1. Ge5Sn3C6 (space group Cm): HISS cell volume per atom 15.9 Å³/atom
2. CaAgTeCl (space group R-3m, rhombohedral): PET-OMat-S+D3(BJ) (machine-learned potential) cell volume per atom 25.8 Å³/atom
3. CoGaGe (space group F-43m): r2SCAN meta-GGA cell volume per atom 14.5 Å³/atom
4. SnSi7 (space group R3m), -1% biaxial strain in the (0001) plane: r2SCAN meta-GGA cell volume per atom 21.4 Å³/atom
5. Ag3In (space group P-6m2, hexagonal): PET-OMAD-S (machine-learned potential) cell volume per atom 18.1 Å³/atom [experiment: Ag3In (Pm-3m): volume 17.79 Å³/atom (diffraction)]
6. Mg2CdS2Se (space group Cmc21, orthorhombic): AM05 cell volume per atom 24.6 Å³/atom
7. Mg4RhZn (space group P4/mmm, tetragonal): DFT-LDA cell volume per atom 17.0 Å³/atom
8. Cs4PI (space group C2/m): r2SCAN meta-GGA cell volume per atom 57.0 Å³/atom
9. kappa-Co3AlC (space group Pm-3m): DFT-LDA cell volume per atom 9.8 Å³/atom
10. La5LuIn2N2 (space group I4/mmm, tetragonal): r2SCAN meta-GGA cell volume per atom 26.0 Å³/atom
11. LaSc2In2N5 (space group C2/m, monoclinic): PET-OMAD-S (machine-learned potential) cell volume per atom 13.0 Å³/atom
12. Ge2Sn (space group I-4m2, tetragonal): GFN1-xTB (tight binding) cell volume per atom 26.8 Å³/atom
13. Mg2Ge4Te2SSe3 (space group Cm): r2SCAN meta-GGA cell volume per atom 24.0 Å³/atom
14. Ca2S5O (space group C2, monoclinic): DFT-LDA cell volume per atom 19.8 Å³/atom
15. Ti3Sn (space group Pm-3m, cubic): optB88-vdW cell volume per atom 17.9 Å³/atom
16. B2NP (space group R3m, rhombohedral): DFT (PBEsol) cell volume per atom 8.7 Å³/atom